GGA-PBE gives tetragonal TiSiC2 (No. 115) (-2% equibiaxial strain in (110)) a theoretical energy band gap of 0.52 eV.
WC gives L10 CuPd (remark: doubtful) an electronic density of states near the Fermi level (within about 0.4 eV) of 0.648 states/eV per atom.
GGA-PBEsol gives cubic NiMo (No. 221) a V/N of 12.9 A^3/atom.
HSE06@PBE gives MgZnSe2 (R-3m) (-3.6% uniaxial strain along [0001], other dimensions held) a theoretical direct band gap of 1.443 eV.
GGA-PBEsol predicts that tetragonal ordered Sc0.75Ga0.25N (No. 139) has a VRH shear modulus G of 145.4 GPa, a VRH-averaged elastic modulus E of 354.6 GPa, a c11 of 381.2 GPa, a c12 of 114.0 GPa and a c13 of 132.6 GPa.
GGA-PBEsol gives hexagonal TaReMoP3 (No. 174) a V/N of 14.4 A^3/atom.
DFT-LDA predicts that ZrVC2 (P4/mmm) (on the lattice of TiVC2) has an electronic density of states near the Fermi level (within about 0.2 eV) of 0.363 states/eV per atom and a mean carrier speed at the Fermi energy of 4.764 10⁵ m/s.
GGA-PBEsol predicts that tetragonal PbTiS3 (No. 99) has an E_f of -0.94 eV/atom.
GGA-PBEsol gives hexagonal Ti2InB (No. 194) (in the unit cell of Ti2InC) a phonon-limited basal-plane resistivity at 300 K of 14.48 μΩ·cm, a c-axis ρ_e-ph at 300 K of 70.05 μΩ·cm, a λ of 0.335 and a mean free path l_e of conduction electrons at 300 K of 6.311 nm.
PET-OMat-S (machine-learned potential) gives cubic ordered Ta0.5Nb0.5Mo (No. 225) a bulk modulus of 217 GPa.
DFT-LDA predicts that Zr2Ni (I4/mcm) (-1.2% uniaxial strain along [100]) has a theoretical energy band gap of 0.00 eV. Measurements on unstrained Zr2Ni (I4/mcm) find a band gap of 0 eV (a metal, no gap).
PET-OMat-S (machine-learned potential) predicts that rhombohedral WMoN (No. 160) has a V/N of 12.2 A^3/atom.
GGA-PBEsol predicts that hR3-CaSi2 (at p = 4 GPa) has a c-axis resistivity scaling figure of merit (ρ_0λ) of 32.54 10⁻¹⁶ Ω m².
GGA-PBEsol predicts that PtSnO2 (R-3m) (remark: doubtful) has a mean carrier speed at the Fermi energy of 4.983 10⁵ m/s.
PBE+D3 gives rhombohedral LiNO3 (No. 167) a theoretical energy band gap of 3.02 eV.
DFT-LDA predicts that hcp Hf (at p = 4.5 GPa) (remark: without LO-TO splitting) has an ω_max(Γ) of 125 cm⁻¹.
GGA-PBEsol predicts that Mo (+4.5% shear, axes [110] and [001]) has an avg. NN distance r_NN of 2.652 angstrom, a smallest first-neighbour distance of molybdenum of 2.652 angstrom and a d_max from Mo to its first coordination shell of 2.767 angstrom.
GGA-PBEsol gives TaP (I41md) (at 8 GPa) (remark: without LO-TO splitting) an ω_max(Γ) of 426 cm⁻¹. When TaP (I41md) at ambient pressure is measured, the highest zone-centre phonon is 411 cm⁻¹ (single crystal, Raman at room temperature).
GGA-PBEsol predicts that hexagonal La2O2S (+2.4% equibiaxial strain in (0001)) has an electron band mass of 0.93 m_0.
GGA-PBE predicts that tetragonal LiGaO2 (No. 141) has a theoretical energy band gap of 3.41 eV. As measured, LiGaO2 (orthorhombic, Pna21) has a band gap of 5.6 eV.
GGA-PBEsol gives γ-TiAl (No. 123) (at p = 15 GPa) a ρλ figure of merit for basal-plane transport of 7.225 10⁻¹⁶ Ω m² and a c-axis resistivity scaling figure of merit (ρ_0λ) of 9.450 10⁻¹⁶ Ω m².
GGA-PBEsol gives antifluorite K2Se a bulk modulus of 17 GPa.
PET-OMAD-S (machine-learned potential) predicts that O3-NaScO2 (No. 166) has a c44 of 47.92 GPa, a Poisson's ratio (Voigt–Reuss–Hill average) of 0.218, a longitudinal wave speed c_L in a polycrystal of 7.507 km/s, a speed of sound (shear waves, polycrystal) of 4.507 km/s and a θ_D from the mean sound velocity of 655.5 K.
GGA-PBEsol predicts that KInTe2 (I4/mcm) (on the lattice of TlInTe2) has an electron band mass of 0.23 m_0.